Calculated properties

When D88 Si3Zr5 is calculated with PBE, the volume per atom is 19.3 A^3/atom. Measurements on it find a volume of 18.71 Å³/atom (diffraction). We ran r2SCAN on BiCsS2 [R-3m] and found that its electronic contribution to the dielectric constant from r2SCAN is 7.01.